Computed values

DFT (PBE) run on NbTe4 (niobium tetratelluride) [P4/mcc, no. 124], (110) facet, 18.7 Å film finished: calculated band gap = 0.0 eV; vs observed: bulk NbTe4 (P4/mcc): band gap 0 eV (metallic, no gap)
HSE06@PBE run on WMoS4 [Cm], sheet, 1 layer finished: calculated band gap = 2.3 eV; vs observed: WMoS4 (alloy, P63/mmc): optical gap 1.87 eV (1 layer, reflectance contrast at room temperature)
HSE03 run on ScGaO3 [R-3, no. 148] finished: calculated band gap = 5.7 eV
DFT (PBE) run on AlBAsSb(11-20) surface [R3m, no. 160], 5.8 Å film (remark: doubtful: the gap is so narrow that the bands may be crossed or inverted) finished: calculated band gap = 0.1 eV
PW91 run on In2GaPAs2(100) surface [Imm2, no. 44], 8.4 Å film finished: calculated band gap = 1.0 eV
DFT (PBEsol) run on Ti4NbRu5(101) surface [P4/m, no. 83], 11.2 Å film finished: calculated band gap = 0.0 eV
PBE0@PBE run on Ca2PbF6(10-10) surface [P-3m1, no. 164], 7.0 Å film finished: calculated band gap = 6.8 eV
DFT (PBE) run on Li2Zn2AsP [P-4m2] finished: calculated band gap = 1.0 eV